* Cr3Ni7(11-1) surface (No. 12): r²SCAN vacuum work function 4.18 eV
* MgRu2Sb (Fm-3m), (110) surface: r2SCAN+rVV10 vacuum work function 4.43 eV
* MnCoB3(170) surface (No. 63): r²SCAN vacuum work function 4.92 eV
* Rh (Fm-3m), (111) surface: r²SCAN vacuum work function 5.14 eV [observed: work function 5.46 eV (single crystal, (111) face, recommended value from a review of measurements)]
* YIrCu (Imma), (001) surface: r2SCAN+rVV10 vacuum work function 3.55 eV
* Rh3Sn2(11-22) surface (No. 164): r²SCAN vacuum work function 4.49 eV
* MnFe2Co3 (P4/mmm), (101) surface: r²SCAN vacuum work function 3.97 eV
* YTaRu2 (Fm-3m), (311) surface: r²SCAN vacuum work function 3.30 eV
* Y2Pd4Zn3(100) surface (No. 64): r²SCAN vacuum work function 4.04 eV
* MgPd2Al(102) surface (No. 123): r²SCAN vacuum work function 4.51 eV
* Sc3Sn(20-21) surface (No. 194): r²SCAN vacuum work function 3.52 eV
* Sc4Sn2N(001) surface (No. 139): r²SCAN vacuum work function 3.55 eV
* Ni3In (Pm-3m), (110) surface: r²SCAN vacuum work function 4.32 eV
* Ho2Pd2In(100) surface (No. 127): r²SCAN vacuum work function 3.94 eV
* Ca2Eu2In2N (I41/amd), (001) surface: r²SCAN vacuum work function 3.23 eV
* SrPt2As2(101) surface (No. 14): r²SCAN vacuum work function 4.04 eV